Compound & Space group & Theory & Result & experiment \\
\hline
cubic N4 Si2 Ti1 & Fd$\bar{3}$m, cubic & DFT-r2SCAN & volume per atom 9 Å³ per atom & - \\
Ta2SiO7 & C2 & r²SCAN+rVV10 & calculated band-gap energy 3.7 eV & - \\
orthorhombic H2 I1 Rb1 Se1 & Pmma, orthorhombic & diffusion Monte Carlo on cohesion (with LDA's fixed nodes, against r²SCAN+rVV10) & cohesive energy correction ΔE$_{coh}$ from diffusion quantum Monte Carlo -0.01 eV per atom & - \\
orthorhombic Fe1 Ru2 & Cmcm, orthorhombic & DFT-r2SCAN & ΔE$_f$ 0.1 eV per atom & - \\
hexagonal ordered Sc$_{0.25}$In$_{0.75}$N & P6$_3$mc, hexagonal & DFT-r2SCAN & ΔE$_f$ -0.5 eV per atom & - \\
Fe2AlSb & P-3m1 & r²SCAN+rVV10 & volume per atom 17 Å³ per atom & - \\
hexagonal ordered AlTe$_{0.5}$Se$_{0.5}$ & P6$_3$mc, hexagonal & r²SCAN+rVV10 & ΔE$_f$ -0.6 eV per atom & - \\
triclinic As1 Ca1 K8 O24 Re1 Sr1 W4 & P1, triclinic & G0W0@r²SCAN & lowest direct QP gap from one-shot GW starting from r2SCAN 6.13 eV; E$_g$,dir − E$_g$ (G0W0 on r2SCAN) 0.00 eV & - \\
paramontroseite VO$_2$ & - & r²SCAN+U & volume per atom 11 Å³ per atom & volume = 11.21 Å³/atom (diffraction) \\
Co2Te3 & C2/m & r²SCAN+rVV10 & max. atomic moment 1.58 μ_B; magnetic polarization J 0.00 T; magnitude of the spin polarization at the Fermi level 0.00 %; FM stabilisation energy against the most favourable competing order -41 meV per magnetic atom & - \\
monoclinic C1 O4 Zr3 & C2/m, monoclinic & r²SCAN+rVV10 & net magnetic moment μ 0.0 μB per atom & - \\
LaNbSe4 & P2 & r²SCAN+rVV10 & net magnetic moment μ 0.0 μB per atom & - \\